monoclinic ordered Ba0.5Ca0.5HOAt (space group Cm) was studied in DFT-r2SCAN (remark: without LO-TO splitting), where its ω_max(Γ) equals 3761 cm⁻¹.
Within DFT-HSE06, trigonal BiNiBaO6 (space group P312) (in the BaPtBiO6 lattice) (remark: doubtful: the run may have ended in a false, metastable or unconverged electronic or spin state) is found to have a lowest zone-center optical phonon frequency (negative if imaginary) of -1537 cm⁻¹.
Within DFT-PBEsol, monoclinic In2ZnCu2Se5 (space group Cm) (in the Cu2CdIn2Se5 lattice) (remark: without LO-TO splitting) is found to have an ω_max(Γ) of 214 cm⁻¹.
cubic AuRb2Br (space group Fm-3m) was studied in vdW-DF3-opt2, where its conduction-band effective mass equals 0.47 mₑ.
Within rMS-RPBEl, orthorhombic Mo2TiB4 (space group Immm) is found to have a cell volume per atom of 10 A^3/atom.
trigonal ordered Sc0.5In0.5N (space group P3m1) was studied in DFT-PBEsol, where its conduction-band effective mass equals 0.20 mₑ.
rhombohedral RhRbSe2 (space group R3m) was studied in DFT-r2SCAN, where its enthalpy of formation equals -0.8 eV atom⁻¹.
Within r²SCAN+D3(BJ), triclinic ordered WSe1.25S0.25Te0.5 (space group P1) is found to have a cell volume per atom of 22 A^3/atom.
Within DFT-PBEsol, Ta5NbRu2 (space group I4/mmm) is found to have a cell volume per atom of 16 A^3/atom.
cubic ordered Sr0.25Ca0.75O (space group Pm-3m) was studied in DFT-r2SCAN, where its static dielectric constant ε0 equals 18.
Within DFT-r2SCAN, hexagonal VTiTaN3 (space group P-6) is found to have a D(E) averaged from about 0.2 eV below to about 0.2 eV above EF of 0.241 states/eV per atom, a direction-averaged ωp of 3.177 eV, a free-carrier plasma energy in the ab plane of 2.694 eV, a ħω_p,c of 3.970 eV, an orientation-averaged ρλ product of 21.73 10⁻¹⁶ Ω m² and an in-plane ρ0 × λ (⊥ c) of 28.95 10⁻¹⁶ Ω m².
Within HSE06+D3(BJ), orthorhombic ZnLiCl3 (space group Cmc2_1) is found to have an enthalpy of formation of -1.6 eV atom⁻¹.
Within r²SCAN+rVV10, orthorhombic Pt2Mn (space group Immm) (in the VPt2 lattice) is found to have a D(E) averaged from about 0.2 eV below to about 0.2 eV above EF of 0.914 states/eV per atom, a mean magnitude of the group velocity on the Fermi surface of 3.924 10⁵ m/s, a spin polarization near the Fermi level of 34.09 % and a maximum spin magnetic moment on a single atom of 3.937 Bohr magnetons.
Na2Be2AsP (space group Imma) was studied in DFT-PBEsol, where its conduction-band effective mass equals 0.50 mₑ.
hcp In (space group P63/mmc) was studied in DFT-r2SCAN, where its D(E) averaged from about 0.2 eV below to about 0.2 eV above EF equals 0.463 states/eV per atom, its direction-averaged ωp equals 10.28 eV, its free-carrier plasma energy in the ab plane equals 9.811 eV, its ħω_p,c equals 11.16 eV, its orientation-averaged ρλ product equals 7.244 10⁻¹⁶ Ω m² and its in-plane ρ0 × λ (⊥ c) equals 7.934 10⁻¹⁶ Ω m². As measured, In (I4/mmm) has a plasma energy of 10.9 eV (unrestricted Drude plus two-Lorentz fit).
Within rev-vdW-DF2, trigonal In3TePS (space group P3m1) (remark: doubtful) is found to have a D(E) averaged from about 0.2 eV below to about 0.2 eV above EF of 0.290 states/eV per atom.
Within DFT-r2SCAN, Al2ZnO4 spinel (ε_biax = -0.5% in the (001) plane) is found to have a density of 4.637 g/cm^3, an average nearest-neighbor distance of 1.912 Å, a shortest bond length from Al to its first coordination sphere of 1.906 Å, a longest center-to-vertex distance in the Al coordination polyhedron of 1.915 Å and a (001) out-of-plane strain of 0.540 %. Experimentally, unstrained Al2ZnO4 (gahnite, Fd-3m) has a density of 4.62 g/cm³.
tetragonal Hf2LaKO6 (space group P4/mmm) was studied in mBEEF (remark: doubtful), where its conduction-band effective mass equals 1.44 mₑ.
Within DFT-PBEsol, AgInTe2 (space group P-4m2) is found to have an enthalpy of formation of -0.2 eV atom⁻¹. When AgInTe2 (I-42d) is measured, the formation enthalpy is -115 kJ/mol (at 298 K, by electromotive force measurements).
Within r²SCAN+rVV10, rhombohedral Bi2Pb3S6 (space group R-3m) (in the Pb3Bi2Se6 lattice) is found to have an average nearest-neighbor distance of 2.907 Å and an average first-shell bond length around the S site of 2.958 Å.
tetragonal ordered CuAl0.5In0.5Se2 (space group I-4) was studied in DFT-r2SCAN, where its transverse sound velocity vt of the polycrystalline aggregate equals 2.252 km/s and its elastic Debye temperature θD equals 263.9 K.
orthorhombic ZrSc2O (space group Cmmm) was studied in SevenNet-0 (machine-learned potential) (remark: doubtful: it relaxed to a cell whose proportions differ from the given one's by over 8%), where its lowest zone-center optical phonon frequency (negative if imaginary) equals 125.2 cm⁻¹.
orthorhombic Sc3Te (space group Cmcm) (in the Sc3Se lattice) was studied in DFT (LDA), where its D(E) averaged from about 0.2 eV below to about 0.2 eV above EF equals 0.970 states/eV per atom.
Within SevenNet-l3i5+D3(BJ) (machine-learned potential), orthorhombic TiLiNO (space group Pmmn) is found to have a lowest zone-center optical phonon frequency (negative if imaginary) of 116.1 cm⁻¹.